cubic double perovskite ScPb2TaO6
functional: MACE-MPA-0+D3(BJ) (machine-learned potential)
ΔHf: -2.57 eV/atom

Zr4TiVN6 [Amm2]
functional: DFT-PBEsol
ΔHf: -1.71 eV/atom

Mg2MnCl6 [C2/m], spins ferromagnetic
functional: rMS-RPBEl
remark: doubtful: it includes the strain energy of another functional's geometry
ΔHf: -1.58 eV/atom

Ge4SeTe3 [Cm]
functional: DFT (LDA)
remark: doubtful
effective mass of electrons: 0.25 m0

SrCd5 [F-43m]
functional: DFT (LDA)
average DOS within approximately ±0.2 eV of the Fermi level: 0.407 states/eV per atom
second-order elastic constant C11: 52.06 GPa
second-order elastic constant C12: 72.66 GPa
second-order elastic constant C44: 18.72 GPa

FeCo3Ni12 [P4/mmm]
functional: EAM (force field)
lowest zone-center optical phonon frequency (negative if imaginary): 84.06 1/cm

KInBiH [P3m1]
functional: DFT-r2SCAN
lattice constant a: 4.700 Å
cell length c: 6.119 Å
crystal density: 5.162 g/cc
mean nearest-neighbor separation: 2.344 Å

RbTaP2O8 [C2/m], +1% uniaxial strain along [001]
functional: DFT-r2SCAN
theoretical electronic band gap: 3.90 eV

Zn2PN3 [Cmc21]
functional: DFT-r2SCAN
average volume per atom: 10.4 Å³/atom

ZnFeO2 [Pmmm]
functional: PET-OMat-S (machine-learned potential)
maximum phonon frequency at Γ (simulation cell): 486.8 1/cm

CdZn5S4Te2 [R3]
functional: Stillinger-Weber (force field)
lowest zone-center optical phonon frequency (negative if imaginary): 85.41 1/cm

Mg3Se2S [Pm]
functional: DFT (LDA)
remark: doubtful: it includes the strain energy of another functional's geometry
ΔHf: -1.33 eV/atom

N-Nb2O5, -3.6% biaxial strain in the (001) plane
functional: DFT-HSE06
lattice constant a: 27.62 Å
cell parameter along the b axis: 3.649 Å
cell length c: 17.68 Å
crystal density: 4.779 g/cc
mean nearest-neighbor separation: 1.826 Å
minimum first-shell coordination distance d_min of O: 1.728 Å
observed: unstrained Nb2O5 (phase not stated): density 4.55 g/cm³

MnCo3Ni12 [P4/mmm]
functional: DFT-HSE06
magnetization M: 1.21 μ_B/atom

VTiAs2 [Pmc21], on the lattice of VCrAs2
functional: PBEsol+SOC
average DOS within approximately ±0.2 eV of the Fermi level: 0.718 states/eV per atom

ScB12 [Fm-3m]
functional: SCAN+rVV10
average volume per atom: 7.7 Å³/atom
observed: volume 7.80 Å³/atom (diffraction)

L10 CoPt, +1.12% shear strain between [100] and [001]
functional: WC
magnetization M: 1.14 μ_B/atom
observed: unstrained CoPt (P4/mmm): net moment 1.2 μB/atom

FeB-type MnB
functional: SevenNet-0 (machine-learned potential)
average volume per atom: 8.3 Å³/atom
observed: volume 8.58 Å³/atom (diffraction)

Cu2SiS2Te [Imm2]
functional: DFT-r2SCAN
transverse wave speed cT in a polycrystalline solid: 2.726 km s⁻¹
Debye temperature from elastic wave velocities: 333.2 K

Sc3FeO6 [Cmc21]
functional: GW (G₀W₀@r2SCAN)
remark: not the ground state
absorption edge at α = 10 μm⁻¹: 4.979 eV
589 nm reflectivity: 12.39 %
n(589 nm): 2.087
imaginary refractive index (589 nm): 0.000
n(193 nm): 2.449
imaginary refractive index (193 nm): 0.716

NbPtSSe3 [P3m1]
functional: r2SCAN+SOC
average DOS within approximately ±0.2 eV of the Fermi level: 0.424 states/eV per atom

low-temperature orthorhombic La2CuO4, -1.5% biaxial strain in the (001) plane
functional: SevenNet-l3i5 (machine-learned potential)
average volume per atom: 13.8 Å³/atom
observed: unstrained La2CuO4 (Cmce): volume 13.58 Å³/atom (diffraction)

CoPtNi2Si5 [Imm2], +4.5% biaxial strain in the (001) plane
functional: DFT-PBEsol
average volume per atom: 13.7 Å³/atom

TiVO4 [Pmc21]
functional: DFT-PBEsol
longest V–X distance (X = first-shell neighbor): 1.934 Å